First-principles data

Q: What does HSE06@PBE give for WMoTe4 (Cm)?
A: The calculated band gap is 1.06 eV.

Task: estimate the DFT (LDA) result for the (100) surface of Co2GeSi (#4) (d_slab = 13.4 Å) (remark: doubtful: it includes the strain energy of another functional's geometry).
Answer: surface energy 1.91 J/m²

Q: What does bond-order (force field) give for CdZnTe2 (#160)?
A: The volume is 30.7 Å³ per atom.

Q: What does PW91 give for the (010) surface of Al3As2Sb (#44) (d_slab = 18.8 Å)?
A: The calculated band gap is 0.62 eV.

Task: estimate the DFT (PBEsol) result for the (11-20) surface of 2H-BaMnO3 (#194) (d_slab = 5.8 Å) (remark: not the ground state).
Answer: net moment 0.60 μB per atom

Task: estimate the DFT (LDA) result for C-site Cl in TaNbCN (#160) (substitution level 1/7).
Answer: lattice constant a 3.149 Å, lattice constant c 15.41 Å, mean distance from the doped site to its 6 nearest neighbours 2.533 Å and change in volume per atom 3.159 %

Q: What does DFT (PBE) give for FePd (#166)?
A: The volume is 13.9 Å³ per atom.

Task: estimate the LAK result for the (10-11) surface of TiO2 (#180) (d_slab = 7.8 Å) (remark: doubtful: it includes the strain energy of another functional's geometry).
Answer: surface energy 0.34 J/m²
When TiO2 (rutile, P42/mnm) is measured, the mean surface energy is 2.2 J/m² (calorimetry).

Q: What does PBE+D4 give for cubic BSb?
A: The volume is 17.9 Å³ per atom.

Task: estimate the DFT (PBE) result for the (100) surface of SnSiO4 (#113) (d_slab = 9.1 Å).
Answer: ionization potential 7.39 eV

Task: estimate the DFT (PBEsol) result for Ga-site Pb in In3GaP4 (#215) (substitution level 1/4).
Answer: calculated gap between filled and empty levels 0.000 eV

Q: What does DFT (PBE) give for the (001) surface of FeCoSi4 (#12) (d_slab = 12.9 Å) (remark: doubtful)?
A: The work function is 4.50 eV.

Q: What does DFT (PBEsol) give for a neutral P vacancy (next to 2 In and 4 Y) in Y3InP4 (Pm-3m) (32-atom cell, from the pure elements)?
A: The defect formation energy is 1.62 eV.

Task: estimate the DFT (PBEsol) result for a (11-20)-oriented slab of CdSiP2 (slab thickness of about 8 Å, indexed in the ordered cell, P atoms nearest the surface replaced with Sb).
Answer: electron affinity 4.42 eV

Task: estimate the DFT (LDA) result for CoNiSi4 (P4/mmm).
Answer: density of states within about 0.2 eV of the Fermi level 0.205 states/eV per atom

Task: estimate the DFT (PBE) result for Ca6As3Br2Cl (P31m).
Answer: energy of formation -1.72 eV per atom

Task: estimate the DFT (PBE) result for the (001) surface of Al4GeO8 (#12) (d_slab = 22.8 Å).
Answer: surface energy 1.41 J/m²

Q: What does DFT (PBEsol) give for B substituting for C (site 3 of 5) in SiC (P3m1) (20% B)?
A: The calculated gap between filled and empty levels is 0.000 eV.

Task: estimate the SCAN result for the (001) surface of B20 CoSi (d_slab = 11.0 Å) (remark: doubtful: it includes the strain energy of another functional's geometry).
Answer: surface energy 2.21 J/m²

Task: estimate the DFT (PBE) result for the (0001) surface of Mg3Au (#194) (d_slab = 8.6 Å).
Answer: mean distance to the nearest neighbour 2.785 Å, distance between the film's outermost nuclei 6.964 Å and shortest distance between two atoms 2.717 Å

Task: estimate the revPBE result for the (100) surface of rutile SnO2 (d_slab = 7.2 Å).
Answer: electron affinity 6.11 eV
As measured, SnO2 (P42/mnm) has an electron affinity of 5 eV.

Q: What does DFT (r2SCAN) give for ThGe2 (Cmcm)?
A: The calculated band gap is 0.00 eV.

Task: estimate the optB88-vdW result for Nb2Rh5Cu2Al5 (P4mm) (remark: doubtful: it includes the strain energy of another functional's geometry).
Answer: energy of formation -0.67 eV per atom

Q: What does DFT (LDA) give for a two-dimensional (2D) nanosheet of CuSnO2 (#99) (N = 3 layers)?
A: The density of states within about 0.2 eV of the Fermi level is 0.344 states/eV per atom.

Q: What does DFT (r2SCAN) give for the (110) surface of CsCl-type LiHg (d_slab = 11.5 Å)?
A: The calculated band gap is 0.00 eV.

Q: What does WC give for the (11-20) surface of MgZnO2 (#156) (d_slab = 9.8 Å)?
A: The calculated band gap is 2.07 eV.
As measured, MgZnO2 (alloy, P63mc) has a band gap of 4.5 eV (film).

Task: estimate the DFT (PBEsol) result for the (11-20) surface of Ba2OS (R-3m) (8.3 Å film).
Answer: ionization potential 3.82 eV

Q: What does MACE-MPA-0 (machine-learned potential) give for InAl2N3 (Cm)?
A: The energy of formation is -0.93 eV per atom.

Task: estimate the r2SCAN+rVV10 result for a two-dimensional (2D) nanosheet of GeO (#129) (N = 3 layers).
Answer: calculated band gap 1.45 eV

Task: estimate the DFT (PBEsol) result for the (110) surface of IrCu (#123) (d_slab = 15.0 Å).
Answer: work function 5.29 eV

Q: What does MACE-MPA-0 (machine-learned potential) give for InAlO3 (Cm)?
A: The elastic Debye temperature is 407.0 K.

Q: What does MACE-MPA-0 (machine-learned potential) give for CaMg2WO6 (P21/c)?
A: The transverse speed of sound in a polycrystal is 3.578 km/s and the elastic Debye temperature is 517.8 K.